DD-r2SCANH with spin-orbit coupling gives Mo2RbSbO8 (P2/c, #13) an E_g^dir − E_g (DD-r2SCANH) of 0.00 eV.
Boltzmann equation in PET-OMat, on a structure that the potential relaxed and DFT didn't predicts that LuLaO3 (R3c, #161) (temperature: 300) has an average phonon thermal conductivity at 300 K from Boltzmann transport with an ML potential of 5.90 W m-1 K-1, a phonon thermal conductivity in the direction of highest conductivity at 300 K from Boltzmann transport calculations with an ML potential of 6.19 W m-1 K-1, a lowest directional lattice thermal conductivity at 300 K from the Boltzmann transport equation with a machine-learning interatomic potential of 5.33 W m-1 K-1, a ratio of maximum to minimum directional lattice thermal conductivity at 300 K from the Boltzmann transport equation with a machine learning interatomic potential of 1.16, a MLIP-BTE average κ_lat at 300 K with no isotope scattering of 5.91 W m-1 K-1 and a phonon ⟨Γ/ω⟩ at 300 K (MLIP, BTE) of 3.1 %.
r2SCAN+rVV10 gives Bi2CaBr2 (P-3m1, #164) a ΔE vs. competing phases of 50 meV atom⁻¹.
a calculation of effective masses (r2SCAN on HSE06's structure, without spin-orbit coupling) predicts that BeCaPH (P4/nmm, #129) has a minimum eigenvalue of the hole effective-mass tensor of 0.41 m_e, an energy separation to the next band at the valence band maximum of 0.00 eV, a minimum interband spacing to the next-higher band over near-edge electron states of 0.49 eV and a smallest energy separation to the next band among states near the valence band maximum of 0.00 eV.
r2SCAN predicts that CsCl-type RuSi (Pm-3m, #221) has a bandwidth of hyperbolic dispersion of 0.00 eV, a chroma C* of 3, a lightness in CIE L*a*b* colour space of 68, a CIELAB a* of 1, a colour coordinate b* of -3 and a solar absorptance of a flat surface of 48 %.
r2SCAN+rVV10 gives Hg3(BO3)2 (R-3c) an electron effective mass m* of 1.26 m_e.
HSE06 gives CsSbO(OH)4 (I222) a calculated E_g^SOC of 4.99 eV and a ΔE vs. competing phases of 34 meV atom⁻¹.
r2SCAN+rVV10 predicts that Mg2Cu (Fddd) has a bandwidth of hyperbolic dispersion of 0.00 eV, a chroma C* of 3, a lightness in CIE L*a*b* colour space of 94, a CIELAB a* of -1, a colour coordinate b* of 3 and a lowest principal plasma energy of 5.22 eV.
r2SCAN gives GaCu4Sc (Cmmm, #65) a maximum zone-center phonon frequency without the nonanalytic correction of 316 cm⁻¹, a lowest optic-mode frequency ω_opt,min of 66 cm⁻¹ and a vibrational frequency of scandium moving in phase with its own copies of 159 cm⁻¹.
r2SCAN+U gives UNi3O6 (R3, #146) a ρ of 7.60 g/cm³ and a ΔE vs. competing phases of 44 meV atom⁻¹.
r2SCAN predicts that SrNbO3 (I4/mcm) has a mean atomic volume of 13 Å³/atom. In experiments on SrNbO3 (Pnma), the volume is 13.07 Å³/atom (diffraction).
r2SCAN gives TlHfPd2 (Fm-3m, #225) a magnetic moment per atom of 0.0 μB per atom.